{"compound": "AlAgTe2", "space_group": "Amm2", "method": "WC", "theoretical energy band gap [eV]": 0.00, "experimental value": "AlAgTe2 (chalcopyrite, I-42d): band gap = 2.35 eV"}
{"compound": "Cd2PbSiSb4", "space_group": "I-42m", "method": "HSE06", "theoretical energy band gap [eV]": 0.00}
{"compound": "B7N4P3", "space_group": "I-4m2", "system": "+3% uniaxial strain along [100]", "method": "PBEsol", "theoretical energy band gap [eV]": 0.29}
{"compound": "4H-Ge", "method": "HSE06", "theoretical energy band gap [eV]": 0.53}
{"compound": "SnGe3Se3Te", "space_group": "Pm", "system": "+1.2% biaxial strain in the (001) plane", "method": "r²SCAN", "theoretical energy band gap [eV]": 0.83}
{"compound": "C2H6N10S2", "space_group": "P-1", "system": "-1% biaxial strain in the (001) plane", "method": "HSE06+D3", "theoretical energy band gap [eV]": 3.43}
{"compound": "La2CaO4", "space_group": "Fd-3m", "system": "on the lattice of CaLu2O4", "method": "HSE06", "theoretical energy band gap [eV]": 5.01}
{"compound": "GaCuMg4", "space_group": "I422", "system": "+0.8% biaxial strain in the (110) plane", "method": "HSE06", "theoretical energy band gap [eV]": 0.00}
{"compound": "Y2C3N6", "space_group": "C2/m", "method": "optB86b-vdW", "theoretical energy band gap [eV]": 2.43}
{"compound": "Pt2AgAuGa4", "space_group": "Pm", "method": "HISS+SOC", "theoretical energy band gap [eV]": 0.00}
{"compound": "ordered Sc0.6Ga0.4N", "space_group": "I-4m2", "system": "-2.4% biaxial strain in the (001) plane", "method": "HSE06", "theoretical energy band gap [eV]": 2.99}
{"compound": "Pu", "space_group": "I4/mmm", "method": "MS1", "theoretical energy band gap [eV]": 0.00, "experimental value": "Pu (phase not stated): band gap = 0 eV (metallic, no gap)"}
{"compound": "MgAuSn2", "space_group": "Cmcm", "method": "HSE06", "theoretical energy band gap [eV]": 0.00}
{"compound": "Co6HfTiNbSi6", "space_group": "Fmm2", "method": "PBEsol", "theoretical energy band gap [eV]": 0.00}
{"compound": "Ga4Al3SbAs6", "space_group": "R3m", "system": "+1.5% shear strain between [11-20] and [0001]", "method": "HSE06", "theoretical energy band gap [eV]": 0.75}
{"compound": "ordered MoTe1.25S0.75", "space_group": "Cm", "system": "+4.5% shear strain between [001] and [010]", "method": "HSE06", "theoretical energy band gap [eV]": 1.07}
{"compound": "Sr4CuAuBi2", "space_group": "P4/mmm", "method": "MN15", "theoretical energy band gap [eV]": 1.39}
{"compound": "CrTiHf2N4", "space_group": "Pmm2", "system": "-1.6% biaxial strain in the (100) plane", "method": "LDA", "theoretical energy band gap [eV]": 0.00}
{"compound": "MnN", "space_group": "I4/mmm", "system": "+2% biaxial strain in the (001) plane, other dimensions held", "method": "LDA", "theoretical energy band gap [eV]": 0.00}
{"compound": "ZrAuGa", "space_group": "P-6m2", "method": "HSEsol", "theoretical energy band gap [eV]": 0.00}
{"compound": "GePb8C3", "space_group": "P3m1", "system": "-0.5% biaxial strain in the (0001) plane", "method": "rev-vdW-DF2", "theoretical energy band gap [eV]": 0.00}
{"compound": "ZrBaO3", "space_group": "Pm-3m", "system": "on the lattice of BaNpO3", "method": "HSE06", "theoretical energy band gap [eV]": 4.29, "experimental value": "unstrained ZrBaO3 (Pm-3m): band gap = 5.1 eV (powder, UV-vis diffuse reflectance)"}
{"compound": "Al5RhTa", "space_group": "P4/mmm", "system": "on the lattice of ZrRhAl5", "method": "SOGGA", "theoretical energy band gap [eV]": 0.00}
{"compound": "CS2", "space_group": "Cmce", "system": "at 4 GPa", "method": "HSE12s", "theoretical energy band gap [eV]": 3.16}